| formula | space group | system | functional | remark | result | experimental value |
|---|---|---|---|---|---|---|
| Sb$_2$Te$_3$ | - | sheet, -3% equibiaxial in-plane strain | PBE+D3(BJ) | - | valence band maximum below the vacuum level 4.5 eV | - |
| Sn$_3$S$_5$Se | No. 156 | +1% axial strain in the [11$\bar{2}$0] direction | PBE+D3 | - | reciprocal of the direction-averaged inverse hole effective mass 0.689 mₑ | - |
| Al$_4$PAs$_2$Sb | No. 25 | +0.5% axial strain in the [001] direction | MACE-MPA-0 (machine-learned potential) | - | volume 24 Å³ per atom | - |
| FeCrO$_3$ | No. 155 | (11$\bar{2}$0) biaxial strain, ε = +2.25% | PW91 | - | largest local spin magnetic moment μ$_{spin}$ 3.816 Bohr magnetons | - |
| EuCd2PSb | P3m1 | - | MACE-MPA-0 (machine-learned potential) | - | bulk modulus B$_0$ 46 GPa | - |
| B1 InSe | - | - | rev-vdW-DF2 | - | volume 26 Å³ per atom | - |
| Co$_3$RuSi$_8$ | No. 166 | at a pressure of 2 GPa | DFT-r2SCAN | - | volumetric strain -1.000 % | - |
| rock-salt EuO | - | +0.5% axial strain in the [111] direction | DFT (LDA) | doubtful | DOS near E$_F$ (about ±0.2 eV) 0.755 states/eV per atom; spin polarisation near the Fermi level 82.19 % | - |
| Co$_2$GeSi | No. 4 | shear strain of +3.6% between the [010] and [100] directions | PW91 | - | E$_{strained}$ − E$_{unstrained}$ 4.717 meV atom⁻¹; σ$_{shear}$ 3.565 GPa | - |
| CdSnO$_2$ | No. 99 | lattice parameters set to SnZnO$_2$ values | optB88-vdW | - | theoretical band gap 0.4 eV | - |
| Fe$_2$PI | No. 166 | - | DFT-PBE | - | volume 17 Å³ per atom | - |
| CrMoO$_6$ | No. 38 | (001) biaxial strain, ε = +3.6% | PET-OMAD-S (machine-learned potential) | - | E$_{strained}$ − E$_{unstrained}$ 20.09 meV atom⁻¹; average in-plane stress (tensile positive) 6.531 GPa | - |
| AgAl3 | C2/m | started as C2/m | DFT-PBE | - | minimum distance from Ag to any other atom 2.856 Å | - |
| CuNi | No. 187 | - | DFT-PBEsol | - | E$_{form}$ 0.0 eV atom⁻¹ | - |
| A15 PbNb$_3$ | - | - | DFT-PBE | - | D$_{calc}$ 10.43 g cm⁻³; avg. NN distance r$_{NN}$ 2.764 Å; length of lattice vector a 5.369 Å; mean Pb-site bond distance (CN = 12) 3.001 Å | a = 5.333 Å (diffraction) |
| IrTi$_7$Si$_8$ | No. 6 | (001) biaxial strain, ε = -0.5% | DFT-PBEsol | - | volume 14 Å³ per atom | - |
| Al3GaO6 | R3 | - | HSEsol | - | theoretical band gap 6.6 eV | Al3GaO6 (alloy, R-3c): band gap = 7.88 eV (film, XPS energy-loss onset) |
| Zn$_5$Pt$_5$CdCa | No. 156 | - | DFT-PBE | doubtful: it includes the strain energy of another functional's geometry | E$_{form}$ -0.4 eV atom⁻¹ | - |
| In$_3$Sc$_4$YN$_8$ | No. 6 | (001) biaxial strain, ε = -1% | DFT-HSE06 | - | theoretical E$_g$ (direct) 2.251 eV | - |
| AlB$_3$As$_4$ | No. 215 | - | PET-OMAD-S (machine-learned potential) | - | lowest optical-branch frequency at the BZ center (negative for an imaginary mode) 128.4 cm-1 | - |
| AlBiO$_3$ | No. 160 | (0001) biaxial strain, ε = -2% | vdW-DF | - | theoretical E$_g$ (direct) 3.063 eV | - |
| SnSiO$_4$ | No. 216 | - | HSE06@PBE | - | theoretical band gap 4.7 eV | - |
| Ni$_2$CoSi$_6$ | No. 71 | +1% axial strain in the [100] direction | DFT-PBEsol | - | length of lattice vector a 3.817 Å; unit cell dimension b 5.316 Å; unit-cell parameter c 11.32 Å; D$_{calc}$ 4.983 g cm⁻³; avg. NN distance r$_{NN}$ 2.303 Å; shortest Si–neighbor distance in the first coordination shell 2.294 Å | - |
| RuOCl$_2$ | - | sheet, +2% equibiaxial in-plane strain | DFT-PBE | - | avg. NN distance r$_{NN}$ 2.143 Å; geometric thickness (center to center of the outermost atoms) 3.171 Å; shortest Cl–neighbor distance in the first coordination shell 2.413 Å; maximum distance from Cl to its first-shell neighbors 2.413 Å | - |
| Ni$_2$Pd$_3$Co | No. 12 | - | EAM (force field) | - | volume 13 Å³ per atom | - |
| Mg2EuPd9 | R-3m | - | PBE+U | - | largest local spin magnetic moment μ$_{spin}$ 6.700 Bohr magnetons | - |
| LiHf$_2$ | No. 139 | lattice parameters set to Hf$_2$Ag values | DFT-PBEsol | - | lowest optical-branch frequency at the BZ center (negative for an imaginary mode) 129.7 cm-1 | - |
| NiRuSi$_2$ | No. 4 | -2% axial strain in the [010] direction | DFT-PBEsol | - | volume 12 Å³ per atom | - |
| VPBr | - | sheet, +1% equibiaxial in-plane strain | DFT-r2SCAN | doubtful | net magnetic moment μ 0.2 Bohr magnetons per atom | - |
| NiCoGeSi | No. 6 | (001) biaxial strain, ε = +2% | DFT-PBE | - | theoretical band gap 0.0 eV | - |
| Sr2PbSnO6 | P4/mmm | - | DFT (LDA) | doubtful | DOS near E$_F$ (about ±0.2 eV) 0.026 states/eV per atom | - |
| GaBAs$_2$ | No. 160 | - | GW (G0W0 from PBE) | - | theoretical band gap 0.9 eV | - |